Computed values

crystal; space group; case; experimental value; method; volume [Å³/atom]
CdZnSSe; P3m1; +1% biaxial strain in the (0001) plane; -; PBEsol+U; 23.6
rock salt titanium carbide; -; at a pressure of 9 GPa; TiC (Fm-3m) at ambient pressure: volume 10.13 Å³/atom (diffraction); r²SCAN; 9.8
beta-diplatinum silicide; -; -1.2% (0001) biaxial strain; unstrained Pt2Si (I4/mmm): volume 15.49 Å³/atom (diffraction); PBEsol; 14.3
Ru9Nb2Ta; Cmmm, No. 65; -0.8% (100) biaxial strain; -; r²SCAN; 14.4